Simulation summary

crystal, space group, case, experiment, theory, remark, ω_max(Γ) [1/cm]
ordered Ga₀.₅Al₀.₅N, "R3m, #160", -, -, PW91, without LO-TO splitting, 708
HfNbN₂ (hafnium niobium nitride), "P-6m2, #187", -, -, PBEsol, without LO-TO splitting, 647
CuTe (cupric telluride), -, "two-dimensional structure, +1% in-plane biaxial strain", -, PBEsol, without LO-TO splitting, 211
Sb2Te3, R-3m, +2% biaxial strain in the (0001) plane, "unstrained Sb2Te3 (rhombohedral, R-3m): highest zone-centre phonon = 165 cm⁻¹ (Raman spectroscopy)", PBE+D3(BJ), without LO-TO splitting, 161
wurtzite zinc monoxide, "P6₃mc, #186", -, "highest zone-centre phonon = 551.7 cm⁻¹ (single crystal, 10 K, inelastic neutron scattering)", CHGNet 0.3.0 (machine-learned potential), without LO-TO splitting, 473
ordered Si₀.₅Ge₀.₂₅Sn₀.₂₅, "P3m1, #156", -3% equibiaxial strain in (0001), -, PBE, without LO-TO splitting, 379
Al-Cu compound Al₂Cu, "P-3m1, #164", -1% equibiaxial strain in (0001), -, PET-OMat-S (machine-learned potential), without LO-TO splitting, 345
HgCd2O3, Cm, -, -, SevenNet-l3i5 (machine-learned potential), without LO-TO splitting, 427
Ge₃S₂Se, "Immm, #71", -, -, MACE-MPA-0 (machine-learned potential), without LO-TO splitting, 194
B₂Al₃P₂As₃, "Imm2, #44", -, -, revPBE+D3(BJ), without LO-TO splitting, 653
Li₈O₃S, "P-42m, #111", -, -, MACE-MPA-0 (machine-learned potential), without LO-TO splitting, 764
cubic perovskite PbSnO3, Pm-3m, -, -, PET-MAD-S 1.6 (machine-learned potential), without LO-TO splitting, 679
Ru-Ni compound Ru₂Ni, "P-3m1, #164", -, -, PBE, without LO-TO splitting, 243
K2SbNbO6, Pmm2, -, -, MACE-MPA-0 (machine-learned potential), without LO-TO splitting, 748
Cu₂SiO₃, "Cmc2₁, #36", -, -, SevenNet-l3i5 (machine-learned potential), without LO-TO splitting, 1021
CsLiCrO₄ (lithium cesium chromate), "F-43m, #216", -3% equibiaxial strain in (111), -, PBE, without LO-TO splitting, 941
Sn₈Ge₇C, "F-43m, #216", -, -, PBEsol, without LO-TO splitting, 395
PbGeSi14, P-42m, -, -, GFN1-xTB (tight binding), without LO-TO splitting, 441
GeBi₂Te₄, "I-4m2, #119", -, "GeBi2Te4 (R-3m): highest zone-centre phonon = 159.8 cm⁻¹ (single crystal, 4 K, Raman scattering)", PET-MAD-S 1.6 (machine-learned potential), without LO-TO splitting, 111
SnTe (stannous telluride), "Fm-3m, #225", constrained to the GeTe lattice, "unstrained SnTe (rock salt, Fm-3m): zone-centre TO phonon = 3.2 meV (4 K)", PBE, without LO-TO splitting, 98
Na3BrI2, P4/mmm, -, -, PET-OMAD-S (machine-learned potential), without LO-TO splitting, 171
antifluorite dicalcium germanide, -, +1.5% equibiaxial strain in (001), -, PBE, without LO-TO splitting, 187
ordered InSe₀.₅S₀.₅, -, two-dimensional structure, -, LDA, without LO-TO splitting, 283
WMoS2Te2, P-6m2, -4.5% uniaxial strain along [1-100], -, rVV10, without LO-TO splitting, 391